DFT results

- tetragonal Ca4 I5 Sb1 (I4/mmm, #139): PBE+D3(BJ) mean electron effective mass 0.40 m_e
- rhombohedral potassium niobate, +1.6% (0001) biaxial strain: PET-OMAD-S (machine-learned potential) volume 13.2 Å³/atom; vs lab value: unstrained KNbO3 (P4mm): volume 12.98 Å³/atom (diffraction)
- Se2 Te2 V1 Zr1, atomically thin sheet, +2.4% equibiaxial in-plane strain: PBEsol density of states within about 0.2 eV of the Fermi level 0.606 states/eV per atom, spin polarisation near the Fermi level 75.44 %, largest spin moment on one atom 1.327 μB, energy relative to the unstrained cell 8.142 meV/atom, mean in-plane stress, positive in tension 1.393 N/m
- orthorhombic O5 Rb1 V2 (Pmmn, #59): r2SCAN volume 15.5 Å³/atom
- B2 ruthenium monosilicide, in the unit cell of RuAl: PBE density of states within about 0.2 eV of the Fermi level 0.154 states/eV per atom
- 2H-tungsten diselenide: LDA volume 19.6 Å³/atom; vs lab value: volume 20.15 Å³/atom (diffraction)
- orthorhombic ordered W₀.₅Mo₀.₅Se₂ (Pmmn, #59), +1% equibiaxial strain in (010), other strain components zero: PET-OMat-S+D3(BJ) (machine-learned potential) energy relative to the unstrained cell 2.723 meV/atom, mean in-plane stress, positive in tension 2.115 GPa
- tetragonal Ge1 Ti1 Y1 (P4/nmm, #129): r2SCAN (remark: doubtful: it includes the strain energy of another functional's geometry) formation energy -0.78 eV/atom
- VMoSe3Te (P3m1): r2SCAN density of states within about 0.2 eV of the Fermi level 0.157 states/eV per atom, spin polarisation near the Fermi level 27.78 %, largest spin moment on one atom 1.203 μB
- trigonal As1 In3 P2 (P3m1, #156): GFN1-xTB (tight binding) volume 27.0 Å³/atom
- MnCl2 (R-3m), on the lattice of CoCl2: LDA net magnetic moment 1.67 μB/atom
- orthorhombic Ba3 O9 Ti2 Zr1 (Pmm2, #25), applied [100]–[010] shear of +2.25%: PET-MAD-S 1.6 (machine-learned potential) energy relative to the unstrained cell -0.888 meV/atom, shear stress 2.313 GPa
- MoSeTe (P-6m2): r2SCAN (remark: doubtful: it includes the strain energy of another functional's geometry) formation energy -0.49 eV/atom
- Re (Fm-3m): PET-OMAD-S (machine-learned potential) longitudinal speed of sound in a polycrystal 5.158 km/s, transverse speed of sound in a polycrystal 2.632 km/s, elastic Debye temperature 359.2 K; vs lab value: Re (P63/mmc): longitudinal speed of sound 5.36 km/s (298 K), Debye temperature 430 K (compiled low-temperature limit); Re (hcp, P63/mmc): transverse speed of sound 2930 m/s
- HfTiO4 (P-421m), +1% uniaxial strain along [100], other dimensions held: rev-vdW-DF2 hole mass (harmonic mean over directions) 2.316 m_e, energy relative to the unstrained cell 0.934 meV/atom, uniaxial stress, positive in tension 2.630 GPa
- hexagonal Cu1 Ti1 (P6̄m2, #187): RPBE volume 15.1 Å³/atom; vs lab value: Cu1 Ti1 (P4/mmm): volume 14.08 Å³/atom (diffraction)
- W2GeSiO8 (C2/m): PET-MAD-S 1.6 (machine-learned potential) lowest optical phonon at the zone centre (negative if imaginary) -426.9 cm⁻¹
- EuSnO2Cl2 (P4mm): r2SCAN (remark: doubtful) density of states within about 0.2 eV of the Fermi level 0.596 states/eV per atom, spin polarisation near the Fermi level 58.69 %
- MgCd2ZnTe4 (I-4), +1% biaxial strain in the (001) plane, other dimensions held: PET-OMat-S (machine-learned potential) energy relative to the unstrained cell 1.610 meV/atom, mean in-plane stress, positive in tension 0.746 GPa
- tetragonal ordered CaHf₀.₅Zr₀.₅O₃ (P4/mmm, #123): PBE formation energy -3.14 eV/atom
- rhombohedral Fe1 Ni1 O2 (R3̄m, #166): PBEsol density of states within about 0.4 eV of the Fermi level 0.925 states/eV per atom, spin polarisation near the Fermi level -70.46 %, largest spin moment on one atom 3.600 μB
- TaW2Re (F-43m): PBEsol mean Fermi velocity 4.945 10⁵ m/s, Drude plasma energy (mean over directions) 5.276 eV, resistivity times mean free path, ρλ (mean over directions) 10.42 10⁻¹⁶ Ω m²
- rock-salt SnSb (Fm-3m), +2% biaxial strain in the (001) plane: PET-OMAD-S (machine-learned potential) volume 29.1 Å³/atom; vs lab value: unstrained SnSb (Fm-3m): volume 28.79 Å³/atom (diffraction)
- cubic barium zirconate, 4.5 GPa: PBE (remark: without LO-TO splitting) highest zone-center phonon frequency 511 cm-1; vs lab value: BaZrO3 (cubic perovskite, Pm-3m) at ambient pressure: highest zone-centre phonon 516 cm⁻¹ (single crystal, infrared reflectivity with Kramers-Kronig analysis)